## TaSe2 (tantalum diselenide) (P6_3/mmc)
PET-OMAD-S (machine-learned potential) results
remark: doubtful: it includes the strain energy of another functional's geometry
ΔEf: -0.83 eV per atom

## Pt (platinum) (Fm-3m), (1 1 1) slab, 6.9-Å-thick slab
PBE results
density of states N(E) averaged over approximately EF ± 0.2 eV: 2.250 states/eV per atom

## rutile germanium oxide (P4_2/mnm), (0 0 1) slab, 4.3-Å-thick slab
LDA results
remark: doubtful: it includes the strain energy of another functional's geometry
surface energy: 2.76 J/m^2

## P (phosphorus), substitutional Sb dopant in a sheet, biaxial strain ε∥ = +0.8%, Sb doping level 6.25%
PBE results
remark: doubtful
EA: 3.99 eV

## alpha-calcium pentafluoroaluminate (C2/c)
PBE results
unit-cell parameter a: 8.805 Å
lattice constant b: 6.402 Å
lattice parameter c: 7.432 Å
lab value: a = 8.712, b = 6.317, c = 7.349 Å (room-temperature structure refinement, on the paper's own axes)

## AgLi3 (Fm-3m)
r2SCAN results
mean atomic volume: 16.9 A^3/atom

## ordered Zr0.5Ti0.5N (P4/mmm), (1 1 0) slab, 4.5-Å-thick slab
PBEsol results
density of states N(E) averaged over approximately EF ± 0.2 eV: 0.419 states/eV per atom

## ordered In0.5Ga0.5Se (P-3m1), 2D slab, 1-layer slab
LDA results
remark: doubtful
ionization potential: 6.22 eV

## chalcopyrite silver gallium diselenide, Sb-on-Se substitution, 25% Sb-doped
PBE+D3(BJ) results
calculated energy gap between occupied and unoccupied states: 0.000 eV

## Br2CuO2Sr2 (I4/mmm), (1 0 0) slab, 6.0-Å-thick slab
LDA results
remark: doubtful
density of states N(E) averaged over approximately EF ± 0.2 eV: 0.339 states/eV per atom

## SSe2Zn3 (P3m1), (11-20) slab, 6.0-Å-thick slab
HSE06@PBE results
calculated VBM–CBM gap: 3.05 eV

## NiPd, (110)-oriented film, roughly 9 Å in thickness, a {100} face of the cubic parent, outermost palladium substituted with ruthenium
PBEsol results
average nearest-neighbour interatomic distance: 2.529 Å
out-of-plane distance between the outermost atoms: 7.507 Å
distance from a substituted site to the nearest host atom in the film: 2.523 Å

## In2Ni3Sb2 (Cm), (0 1 0) slab, 4.1-Å-thick slab
LDA results
remark: doubtful: it includes the strain energy of another functional's geometry
surface energy: 1.22 J/m^2

## ordered Hf0.5Zr0.5O2 (I4_1/a)
PBEsol results
mean atomic volume: 10.9 A^3/atom

## ordered Ga0.75Al0.25N (P3m1), (11-20) slab, 6.4-Å-thick slab
HSE06@PBE results
calculated VBM–CBM gap: 3.16 eV
lab value: Ga0.75Al0.25N (alloy, P63mc): band gap 3.95 eV (film, 106 nm, 300 K, spectroscopic ellipsometry)

## Nb4CN2 (I-4m2), (100) surface, 10.9 Å film
PBEsol results
electron work function: 3.49 eV